| Compound | Symmetry | System | Functional | Calculated band gap [eV] | measured |
|---|---|---|---|---|---|
| thortveitite-type cadmium pyrovanadate | - | (110) facet, 10.9 Å thin film | PBE | 2.65 | - |
| Ag | - | (111) film, about 9 Å thick, with Fe for the outermost Ag | PBE | 0.00 | - |
| O1-NiO2 | P-3m1 | - | HSE06 | 2.18 | - |
| ordered In0.5Ga0.5Sb0.5P0.5 | No. 8 | - | HSE06 | 1.15 | - |
| LaSO | No. 64 | (110) facet, 10.7 Å thin film | HSE06@PBE | 2.82 | bulk LaSO (Cmce): band gap 2.56 eV (powder, diffuse reflectance) |
| ilmenite-type NaNbO3 | R-3 | - | HSE06+D3(BJ) | 5.61 | NaNbO3 (Pbcm): band gap 3.4 eV (approximate typical value) |
| ordered Mg0.5Cd0.5S0.5Se0.5 | No. 156 | (11-20) facet, 8.3 Å thin film | HSE06@PBE | 3.27 | - |
| indium fluoride | No. 167 | (11-20) facet, 13.5 Å thin film | r²SCAN+D4 | 3.63 | bulk InF3 (R-3c): band gap 8.2 eV |